Calculated properties

r2SCAN predicts that In2Rh3Se2 [R-3m, no. 166] (remark: metallic, and in good metals electrons carry most of the heat) has a bulk over shear modulus of 2.09, a longitudinal sound speed of 4.44 km/s, a transverse sound speed of 2.40 km/s, a mean sound speed of 2.68 km/s, a Debye temperature of 300 K and a minimum lattice thermal conductivity of 0.73 W/(m K). r²SCAN+rVV10 gives Ba2SbI [R-3m, no. 166] a shear modulus of 13.6 GPa, a Young's modulus of 34.2 GPa, a Poisson ratio of 0.26, a density of 4.81 g/cm³, a hydrostatic bulk modulus of 23.3 GPa and a universal anisotropy index of 1.1. r2SCAN gives Cu4Sr2GeP3 [P-4m2, no. 115] a plasma frequency of 2.81 eV, a rms Fermi velocity of 3.77 ×10⁵ m/s, a resistivity times mean free path of 25.7 ×10⁻¹⁶ Ω m², a lowest plasma frequency of 2.01 eV, a highest plasma frequency of 3.14 eV and a resistivity times mean free path along best axis of 21.1 ×10⁻¹⁶ Ω m². r2SCAN gives MgF2 [I41/amd, no. 141] a field gradient Vzz (Mg) of 0.26 ×10²¹ V/m², a field gradient's asymmetry (Mg) of 0.00, a quadrupole coupling size (Mg) of 1.25 MHz, a highest NQR line (Mg) of 0.374 MHz, a field gradient Vzz (F) of -4.23 ×10²¹ V/m² and a field gradient's asymmetry (F) of 0.59. Measurements on MgF2 (P42/mnm) find a field gradient asymmetry of 0.32 (for Mg, at the Mg site, by nuclear magnetic resonance, on a powder) and a quadrupole coupling of 3.51 MHz (for Mg, for ²⁵Mg, by nuclear magnetic resonance, on a powder).